Calculated properties

monoclinic Sn3GeS8 in P2/m, two-dimensional (2D) nanosheet, 1 monolayer / PBE+D3(BJ) / electron band mass 0.40 mₑ
orthorhombic InAlN2 in Pmc21 / PBE0@PBE / computed direct band gap 2.992 eV; vs experiment: Al0.5In0.5N (alloy, wurtzite, P63mc): optical gap = 2.56 eV (film, sputtered on sapphire, degenerate n-type 10^20-10^21 cm-3, Burstein-Moss shifted)
wolframite-type ScNbO4 in P2/c / PBEsol0 / computed energy band gap 5.80 eV; vs experiment: band gap = 4.8 eV (monoclinic wolframite-type, powder, UV-vis diffuse reflectance)
monoclinic NiRhAs2Se6 in C2 / rev-vdW-DF2 / D(E) averaged from about 0.4 eV below to about 0.4 eV above EF 0.476 states/eV per atom
ScAlN2 in P3m1, (11-20) surface, 10.0 Å film / DFT-PBE / E_vac − E_VBM 4.07 eV
SnBiSbTe4, Te_Bi^{×} in a sheet, relative to the pure elements, supercell of 28 atoms / DFT-PBEsol (remark: doubtful: it includes the strain energy of another functional's geometry) / formation enthalpy 1.43 eV
Y3TiO6 in P-62m / r2SCAN+rVV10 / D(E) averaged from about 0.4 eV below to about 0.4 eV above EF 0.341 states/eV per atom / spin polarisation in the vicinity of the Fermi level 64.51 % / largest local magnetic moment (spin contribution) 0.649 μ_B
trigonal HfTe2 in P-3m1 / DFT (LDA) / D(E) averaged from about 0.4 eV below to about 0.4 eV above EF 0.302 states/eV per atom
orthorhombic VCoSi(010) surface in Pnma, 5.3 Å thick film / DFT (r2SCAN) / work function φ 4.74 eV
monoclinic MoRuCoPtSi8 in P2/m / DFT (LDA) / formation energy from the elements -0.33 eV/atom
monoclinic Sc3Al2N5 in C2/m, v_Sc^{×} (site 2 of 2), periodic cell with 30 atoms / DFT (LDA) (remark: doubtful: the moment doesn't fit the electron count, so bands are partly filled on this k-mesh) / computed width of the largest electronic gap close to EF 0.833 eV / computed E_gap (HOMO-LUMO) 0.000 eV
trigonal SiC in P3m1, N_C (site 4 of 5), substituted fraction x = 1/20 / SevenNet-0 (machine-learned potential) / substitution energy -1.51 eV
orthorhombic FeSb2(001) surface in Pnnm, 6.2 Å thick film / DFT-PBEsol (remark: doubtful) / nearest-neighbor distance averaged over all atoms 2.440 angstrom / extent of the slab's atomic coordinates along the surface normal 4.521 angstrom / shortest interatomic distance d_min 2.418 angstrom
HfSnS4, (110) slab, parent-cubic {100} orientation, with a thickness of about 8 Å / DFT (r2SCAN) / E_vac − E_VBM 6.40 eV
tetragonal BaMn2As2 in I4/mmm / DFT-PBE (remark: not the ground state) / magnetic moment per atom 0.81 Bohr magnetons per atom
Si3CO8 in C2, neutral O vacancy (site 1 of 4), 24-atom cell / DFT-PBEsol / avg. 1NN radial relaxation around the defect (+ outward, − inward) -0.248 angstrom / displacement d_max of the most displaced host atom 0.502 angstrom
monoclinic BiSbSe3(010) surface in Cc, 11.2 Å thick film / HSE06@PBE / E_vac − E_VBM 5.30 eV
1T-SnS2, two-dimensional (2D) nanosheet, layer count 4 / PBE0@PBE / computed energy band gap 2.89 eV; vs experiment: SnS2 (P-3m1): band gap = 2.27 eV (monolayer)
tetragonal Si2GeC in P-4m2 / GFN1-xTB (tight binding) / average volume per atom 16.3 A^3/atom
hexagonal RbLiO in P63/mmc, Pb_Li, substituted fraction x = 1/8 / RPBE (remark: doubtful) / M_tot per cell 1 μ_B
trigonal Sc9B3InSn2 in P-3m1 / PW91 / formation energy from the elements -0.59 eV/atom
FePtNi in P3m1, Cu substituting for Pt, 25% Cu / DFT-PBEsol / D(E) averaged from about 0.4 eV below to about 0.4 eV above EF 0.967 states/eV per atom / spin polarisation in the vicinity of the Fermi level -47.30 % / M_tot per cell 13.93 μ_B / largest local magnetic moment (spin contribution) 2.711 μ_B
monoclinic W3MoS4Se4 in Pm, Se_W^{×} (site 1 of 3), relative to the pure elements, supercell of 24 atoms / DFT (LDA) (remark: doubtful: it includes the strain energy of another functional's geometry) / formation enthalpy 5.69 eV
simple hexagonal Sn / DFT-PBE / D(E) averaged from about 0.4 eV below to about 0.4 eV above EF 0.506 states/eV per atom